Experimentally, Pb0.8Sn0.2Se0.8Te0.2 (alloy, Fm-3m) has a Debye temperature of 189.3 K (from elastic constants, from measured sound speeds). When Pb4SnSe4Te (Cm) is calculated with PET-OMat-S (machine-learned potential), the polycrystalline shear modulus in the Voigt-Reuss-Hill approximation is 20.57 GPa, the Young's modulus (Voigt–Reuss–Hill average) is 52.45 GPa, the Poisson's ratio (Voigt–Reuss–Hill average) is 0.275, the vL (polycrystal) is 2.966 km/s, the speed of sound (shear waves, polycrystal) is 1.651 km/s and the Debye temperature from elastic constants is 175.0 K.

We ran MS-B86bl on Ti5Nb5Si6 (Amm2) and found that its DOS near EF (about ±0.4 eV) is 0.755 states/eV per atom.